DFT results

[DFT-PBE] antifluorite Na2Se: enthalpy of formation = -1.07 eV per atom [experiment: formation enthalpy = -342 kJ/mol (298 K, thermochemical tables)]
[DFT-r2SCAN] SrPu2O6 (#151): magnetic moment = 0.67 Bohr magnetons per atom
[DFT-r2SCAN] Ba2IrNbO6 (Fm-3m): energy cost of O2 loss = 3.39 eV per molecule, first-stage gravimetric O2 release capacity = 1.2 %
[r²SCAN+rVV10] 2H-WTe2 (P63/mmc): E_hull (compound itself excluded from the hull) = 30 meV/atom
[DFT-r2SCAN] Sc5B10C4 (P2/m): enthalpy of formation = -0.69 eV per atom
[DFT-r2SCAN] RbNiBr3 (#194): magnetic moment = 0.00 Bohr magnetons per atom
[DFT-PBE] MnFe2P6 (P2/m): cell volume per atom = 12.9 Å^3/atom
[r²SCAN+U+rVV10] KFeCl3 (Pnma): magnetic moment = 0.00 Bohr magnetons per atom
[DFT-PBE] Ta2MoRh (#225): shear modulus = 95 GPa, Young's modulus E = 250 GPa
[DFT-r2SCAN] HgReF6 (#83): maximum atomic magnetic moment μ_max = 1.41 Bohr magnetons, Js = 0.00 T, energy by which FM order is favored over the best competing order = -54 meV per magnetic atom
[DFT-PBE] LaRhAs (#194): magnetic moment = 0.00 Bohr magnetons per atom
[DFT-r2SCAN] LiMg2CuGe2 (#115): ρ_calc = 4.39 g cm⁻³, crystal binding energy relative to isolated atoms = 3.01 eV per atom, total density of states (TDOS) at EF = 0.268 per eV per atom
[r²SCAN+rVV10] BaSc2ZrSe6 (#148): magnetic moment = 0.00 Bohr magnetons per atom
[DFT-r2SCAN] BaIn2As2 (#11): enthalpy of formation = -0.81 eV per atom
[DFT-r2SCAN] TiGa2 (#141): computed band gap Eg = 0.00 eV
[r²SCAN+rVV10] Sr2ZrCl8 (#14): cell volume per atom = 28.7 Å^3/atom
[a study of an altermagnet's splitting in HSE06 (with r²SCAN+U's k-mesh correction)] Fe2ClF5 (#109): HSE06 mean altermagnetic band splitting = 0.031 eV
[r²SCAN+U] Rb2Co2O5 (#12): ρ_calc = 3.86 g cm⁻³
[DFT-r2SCAN] SrFe2PdO5 (P4/mbm): ρ_calc = 6.06 g cm⁻³, E_hull (compound itself excluded from the hull) = 118 meV/atom, crystal binding energy relative to isolated atoms = 4.97 eV per atom
[DFT-r2SCAN] MnCoRhSb (#216): bulk modulus B = 173 GPa
[r²SCAN+rVV10] SrPt2Sb2 (#129): enthalpy of formation = -0.84 eV per atom
[r²SCAN+rVV10] CsCuCl3 (#15): magnetic moment = 0.00 Bohr magnetons per atom
[PBE0] MgP2O6 (C2/c): computed band gap Eg = 8.51 eV
[DFT-r2SCAN] K2UTcO6 (#127): computed band gap Eg = 0.00 eV